DFT results

DFT-PBEsol run on In₂MgS₃Se (P1, no. 1) finished: CBM effective mass = 0.20 m_e
DFT-PBEsol run on BeHgMg₂S₄ (R3m, no. 160) finished: K_0 = 63 GPa
r2SCAN+D3(BJ) run on ordered In₀.₇₅Ga₀.₂₅Se (R3m, no. 160), (0001) biaxial strain, ε = -1.5% finished: energy difference ΔE with respect to the unstrained lattice = 3.773 meV/atom, ⟨σ_∥⟩ (tension positive) = -1.460 GPa
DFT-PBEsol run on AgScY₂ (P4/mmm, no. 123) finished: direction-averaged resistivity scaling figure of merit (ρ_0λ) = 12.88 10⁻¹⁶ Ω m², ρ_0λ within the basal plane = 10.93 10⁻¹⁶ Ω m², ρ × λ parallel to the c axis = 20.02 10⁻¹⁶ Ω m², VRH Poisson's ratio = 0.319, longitudinal wave velocity of the polycrystalline aggregate = 4.022 km s⁻¹, v_t (polycrystal) = 2.074 km s⁻¹
OFR2 run on Ag₂InSc₃ (P4/mmm, no. 123) finished: atomic volume = 20.3 Å^3/atom
DFT (LDA) run on ordered TiSi₀.₂₅Ge₀.₇₅ (Cm, no. 8) finished: calculated E_g = 0.00 eV
v2-sregTM run on Hf2CuAg (Cmm2) finished: D(E) averaged from about 0.4 eV below to about 0.4 eV above E_F = 0.522 states/eV per atom
DFT-r2SCAN run on B₂GaP₃ (P3m1, no. 156), external pressure of 8 GPa finished: cell parameter a = 3.342 Å, lattice constant c = 8.392 Å, crystallographic density D_x = 3.769 g/cm³, average nearest-neighbor distance = 1.991 Å, shortest P–X distance (X in the first shell) = 1.930 Å, maximum first-shell bond length around phosphorus = 2.022 Å
DFT-PBEsol run on AgMg₂Sc (P4mm, no. 99) finished: direction-averaged resistivity scaling figure of merit (ρ_0λ) = 13.76 10⁻¹⁶ Ω m², ρ_0λ within the basal plane = 13.97 10⁻¹⁶ Ω m², ρ × λ parallel to the c axis = 13.35 10⁻¹⁶ Ω m², VRH Poisson's ratio = 0.290, longitudinal wave velocity of the polycrystalline aggregate = 4.735 km s⁻¹, v_t (polycrystal) = 2.573 km s⁻¹
DFT-HSE06 run on FeGaRhZr (F4̄3m, no. 216), external pressure of 3 GPa finished: calculated lowest direct bandgap = 0.869 eV
r2SCAN+rVV10 run on GaMnRh₂ (Fm3̄m, no. 225), uniaxially strained by +1.5% along [001] finished: magnetic moment = 1.08 Bohr magnetons per atom
DFT-r2SCAN run on C₃Ga₂ScZr₆ (C2/m, no. 12) finished: crystallographic density D_x = 6.096 g/cm³, average nearest-neighbor distance = 2.449 Å, cell parameter a = 5.752 Å, length of lattice vector b = 9.909 Å, lattice constant c = 7.566 Å, β angle of the conventional unit cell = 104.1 degrees
DFT-PBEsol run on N₂TaTi (P31m, no. 157) finished: lowest optical phonon frequency at Γ (imaginary shown as negative) = 145.9 cm^-1, phonon-limited in-plane resistivity ρ_ab at 300 K = 56.42 uOhm cm, e-ph resistivity at 300 K (I ∥ c) = 69.13 uOhm cm, λ = 0.442, mean free path of electrons at 300 K = 4.069 nm
PET-MAD-S 1.6+D3(BJ) (machine-learned potential) run on ordered Ga₀.₂Al₀.₈As₀.₈Sb₀.₂ (Imm2, no. 44) finished: Debye temperature (elastic) = 342.4 K
DFT (LDA) run on Rb2MgZn2Se4 (C2/m) finished: formation energy per atom = -1.07 eV atom⁻¹
DFT-r2SCAN run on BiO₅PbV (P1̄, no. 2), uniaxially strained by -0.5% along [001] finished: length of lattice vector b = 7.124 Å, lattice constant c = 7.146 Å, crystallographic density D_x = 7.023 g/cm³, average nearest-neighbor distance = 1.897 Å, shortest O–X distance (X in the first shell) = 1.691 Å, maximum first-shell bond length around oxygen = 2.249 Å; vs expt.: BiO5PbV (P-1): a = 5.609, b = 7.111, c = 7.298 Å (298 K, X-ray and neutron diffraction, on the paper's own axes)